Calculated properties

Task: estimate the r²SCAN result for tetragonal KLi2SbSe4 (#121).
Answer: a 7.063 angstrom, unit-cell parameter c 8.837 angstrom, crystal density 3.696 g/cc, mean nearest-neighbor separation 2.631 angstrom and average bond length from Se to its 3 closest atoms 2.600 angstrom

Q: What does r²SCAN give for BaSbO3 (R-3) (-1.5% biaxial strain in the (11-20) plane) (remark: without LO-TO splitting)?
A: The highest Γ-point phonon frequency is 619 1/cm.
Measurements on unstrained BaSbO3 (breathing-distorted cubic perovskite, Fm-3m) find a highest zone-centre phonon of 672 cm⁻¹ (powder, Raman scattering).

Task: estimate the GGA-PBEsol result for monoclinic Y2CrN3 (#12).
Answer: formation energy per atom -1.19 eV atom⁻¹

Task: estimate the r2SCAN-L result for hexagonal barium disilicide (BaSi2) (#194).
Answer: formation energy per atom -0.39 eV atom⁻¹
Experiment gives BaSi2 (Pnma) a formation enthalpy of -140 kJ/mol (powder, Knudsen effusion vapour pressures).

Task: estimate the r²SCAN result for cubic MgHfAu2 (#225) (in the unit cell of MgHfPd2).
Answer: wavenumber of the lowest-lying optical phonon at the Brillouin zone centre (negative if imaginary) 85.82 1/cm

Q: What does r²SCAN give for tetragonal Ge3Sn (#115)?
A: The crystal density is 5.420 g/cc, the mean nearest-neighbor separation is 2.530 angstrom, the a is 4.171 angstrom, the unit-cell parameter c is 5.929 angstrom and the average Sn-site bond length (4 nearest neighbors) is 2.620 angstrom.

Q: What does HSE06 give for hR24-tungsten triboride (remark: without LO-TO splitting)?
A: The highest Γ-point phonon frequency is 999 1/cm.

Q: What does PET-OMat-S (machine-learned potential) give for tetragonal Zr2MoIn (#123)?
A: The GH is 48.37 GPa, the Hill Young's modulus EH is 126.4 GPa, the second-order elastic constant C11 is 187.9 GPa, the second-order elastic constant C12 is 82.12 GPa, the second-order elastic constant C13 is 79.56 GPa and the second-order elastic constant C33 is 135.5 GPa.

Task: estimate the DSH result for Mg2InSbO6 (R3).
Answer: theoretical direct band gap 5.592 eV

Task: estimate the LDA result for rhombohedral In5Ga3P8 (#160) (remark: doubtful: it includes the strain energy of another functional's geometry).
Answer: formation energy per atom -0.25 eV atom⁻¹

Task: estimate the GFN1-xTB (tight binding) result for orthorhombic Al2PAs (#26).
Answer: average volume per atom 21.4 Å³/atom

Q: What does HSE06 give for rhombohedral Ta2BeCo3 (#166)?
A: The compression modulus is 247 GPa.